Computed values

| Compound | Space group | System | measured | Theory | Remark | Result |
|---|---|---|---|---|---|---|
| V6AlSn | Pm-3 | - | - | HISS | - | density of states N(E) averaged over approximately EF ± 0.4 eV 0.900 states/eV per atom |
| Ga3N2P (100) surface | Imm2 | film 8.5 angstroms in thickness | - | DFT (LDA) | - | E_vac − E_CBM 4.32 eV |
| Fe4Al3 | - | (001) film, about 10 Å thick ({100} on the underlying cubic axes), with Ga for the outermost Al | - | hybrid DFT (HSE06) | - | magnetic moment per atom 1.46 μ_B/atom |
| CdIrAl2 | Cmcm | - | - | SOGGA | - | volume per atom 16.9 Å^3/atom |
| Pt2AgTe3 | P-3m1 | - | - | DFT (PBEsol) | - | elastic tensor component C33 73.02 GPa; elastic tensor component C44 21.47 GPa; VRH Poisson's ratio 0.346; polycrystalline longitudinal sound velocity 2.972 km s⁻¹; transverse wave speed cT in a polycrystalline solid 1.442 km s⁻¹; elastic Debye temperature θD 169.1 K |
| Ti4GaC3 MAX phase | - | - | - | DFT (PBEsol) | - | density of states N(E) averaged over approximately EF ± 0.4 eV 0.262 states/eV per atom |
| GeSiN2O | Pc | F substituting for O (next to 1 Ge and 1 Si), 1 in 8 | - | SevenNet-0+D3(BJ) (machine-learned potential) | - | substitutional energy 0.24 eV |
| TaCuZn2 | - | (110) surface slab, ~8 Å thick, outermost Cu replaced by Co | - | DFT (r2SCAN) | - | electron work function 4.27 eV |
| monoclinic CsSnCl3 | P21/c | (001) surface, 23.0 Å film | CsSnCl3 (Pm-3m): ionisation energy 6.44 eV (film, UPS aligned with DFT DOS) | hybrid DFT (HSE06) | - | ionization potential 6.28 eV |
| Pb5SSe2Te2 | Immm | neutral Vac_{Se}, 30-atom supercell, referenced to the pure elements | - | MS1 | doubtful: it includes the strain energy of another functional's geometry | E_f 2.20 eV |
| Co5B2P | Fmmm | Pd_{Co} (4-fold site), 1 of 20 replaced | - | hybrid DFT (HSE06) | doubtful: it includes the strain energy of another functional's geometry | substitutional energy 0.34 eV |
| KNaRu2O6 | C2/c | - | - | DFT (PBEsol) | not the ground state | elastic Debye temperature θD 219.8 K |
| HfO2 | - | (110) film, about 11 Å thick | - | HSE12+SOC | - | calculated VBM–CBM gap 5.64 eV |
| Fe3PtPd2 | Pmmm | (110) surface, 4.3 Å film | - | hybrid DFT (HSE06) | - | calculated VBM–CBM gap 0.00 eV |
| Y2NiF8 (110) surface | C2/m | film 11.0 angstroms in thickness | - | SOGGA | - | calculated VBM–CBM gap 1.27 eV |
| CrB-type YGe (100) surface | - | film 8.5 angstroms in thickness | - | r²SCAN+rVV10 | - | density of states N(E) averaged over approximately EF ± 0.2 eV 0.779 states/eV per atom |